Computed values

| Formula | Symmetry | System | Functional | Remark | Result | measured |
|---|---|---|---|---|---|---|
| ordered CsLi$_{2}$As$_{0.5}$Sb$_{0.5}$ | #25 | - | PBEsol | - | m$_{e}$* 0.22 m_0 | - |
| ordered PbSe$_{0.75}$S$_{1.25}$ | #8 | - | r²SCAN | - | E$_{form}$ -0.10 eV atom⁻¹ | - |
| ordered LiMg$_{0.5}$Zn$_{0.5}$ | #225 | - | PET-OMAD-S (machine-learned potential) | without LO-TO splitting | highest optical phonon frequency at Γ 356 cm^-1 | - |
| NiCN$_{2}$ | #166 | - | PBEsol0 | - | net spin moment 0.00 μB per atom | - |
| wurtzite GaN | - | +1% isotropic strain within the (10$\bar{1}$0) plane | Tersoff (force field) | without LO-TO splitting | highest optical phonon frequency at Γ 777 cm^-1 | unstrained GaN (P63mc): highest zone-centre phonon 692 cm⁻¹ (300 K, inelastic x-ray scattering) |
| TaW$_{2}$Mo | #12 | - | HISS | - | calculated VBM–CBM gap 0.00 eV | - |
| Y$_{3}$IrAg$_{2}$ | #164 | - | r²SCAN | - | E$_{form}$ -0.56 eV atom⁻¹ | - |
| tetradymite-type Sb$_{2}$SeTe$_{2}$ | - | - | LDA | - | calculated VBM–CBM gap 0.00 eV | band gap 0.34 eV (296 K, optical transmission) |
| BeO | #136 | - | BEEF-vdW | - | calculated smallest direct gap 7.255 eV | BeO (wurtzite, P63mc): band gap 10.6 eV |
| CaPt3Cu2 | P6/mmm | - | PBEsol | - | elastic stiffness c44 62.45 GPa; isotropically averaged Drude plasma energy 4.034 eV; Drude ħω_p (ab-plane component) 3.926 eV; ħω_p,c 4.240 eV; orientationally averaged ρλ figure of merit 15.54 10⁻¹⁶ Ω m²; basal-plane ρλ 15.80 10⁻¹⁶ Ω m² | - |
| Zn$_{3}$IrAu$_{2}$ | #123 | - | RPA@r²SCAN | - | E$_{form}$ -0.26 eV atom⁻¹ | - |
| LiTaOsGe | #216 | - | PET-OMat-S (machine-learned potential) | without LO-TO splitting | highest optical phonon frequency at Γ 414 cm^-1 | - |
| wurtzite BP | #186 | - | DD-PBE0 | - | calculated smallest direct gap 3.457 eV | BP (F-43m): smallest direct gap 4.25 eV (film, photo- and electroreflectance) |
| SrCaZrPbO6 | R3, no. 146 | - | PBEsol | - | mean atomic volume 13.9 Å³ per atom | - |
| Sr$_{2}$NiCuP$_{2}$ | #187 | - | SevenNet-l3i5 (machine-learned potential) | - | lowest Γ-point phonon frequency excluding acoustic modes (imaginary reported as negative) 79.65 cm^-1 | - |
| antimonselite (Sb$_{2}$Se$_{3}$) | - | -3% biaxial strain parallel to (010), zero out-of-plane strain | HSE06+D3 | - | lowest Γ-point phonon frequency excluding acoustic modes (imaginary reported as negative) 20.93 cm^-1 | - |
| RbNbO$_{3}$ | #160 | - | PET-OMAD-S (machine-learned potential) | - | mean atomic volume 13.4 Å³ per atom | RbNbO3 (P-1): volume 17.27 Å³/atom (diffraction) |
| SrGeS$_{2}$ | #166 | - | LDA | doubtful: it includes the strain energy of another functional's geometry | E$_{form}$ -1.24 eV atom⁻¹ | - |
| NaBiHf$_{2}$O$_{6}$ | #44 | uniaxially strained by -1% along [001] | HSE06 | without LO-TO splitting | highest optical phonon frequency at Γ 806 cm^-1 | - |
| Ag$_{5}$Sn | #189 | -1% isotropic strain within the (0001) plane | HSE06 | - | average DOS within approximately ±0.2 eV of the Fermi level 0.273 states/eV per atom; energy difference ΔE with respect to the unstrained lattice 1.807 meV atom⁻¹; half-trace of the in-plane stress tensor (compression negative) -1.728 GPa | - |
| ordered Cs$_{0.5}$RbNa$_{1.5}$P | #166 | - | vdW-DF3-opt2 | - | mean atomic volume 35.1 Å³ per atom | - |
| TaWV$_{2}$C$_{4}$ | #10 | - | PBEsol | - | cell length a 5.198 Å; length of lattice vector b 3.026 Å; lattice constant c 5.238 Å; mass density 11.01 g/cm³; average nearest-neighbor distance 2.111 Å; lattice angle β of the conventional cell 109.6 ° | - |
| NbMoCN | #160 | - | LDA | - | mean atomic volume 10.4 Å³ per atom | - |
| Fe$_{3}$Ag$_{3}$O$_{4}$ | #166 | - | PBEsol | not the ground state; without LO-TO splitting | highest optical phonon frequency at Γ 586 cm^-1 | - |